How well do first-principles methods describe Cs2SeO4 (Pnma)?

Formation energy. In the lab it is -272.34 kcal/mol, or -1.6871 eV/atom (formation enthalpy, 298 K), -1136 kJ/mol, or -1.682 eV/atom (formation enthalpy, orthorhombic), -1140.4 kJ/mol, or -1.6885 eV/atom (formation enthalpy, 298 K, solution calorimetry) and -1138.7 kJ/mol, or -1.686 eV/atom (formation enthalpy, single crystal, 298.15 K, solution calorimetry). Calculations give -1.443 eV/atom with hybrid DFT (HSE06) and -1.561 eV/atom with DFT (r2SCAN).

Density. In the lab it is 4.4528 g/cm³ (293 K) and 4.45 g/cm³. Calculations give 4.44 g/cm³ with DFT (r2SCAN) and 4.3 g/cm³ with hybrid DFT (HSE06).

Volume. Experiment gives 21.58 Å³/atom (diffraction) and 21.71 Å³/atom (diffraction). Calculations give 22.57 Å³/atom with hybrid DFT (HSE06) and 21.85 Å³/atom with DFT (r2SCAN).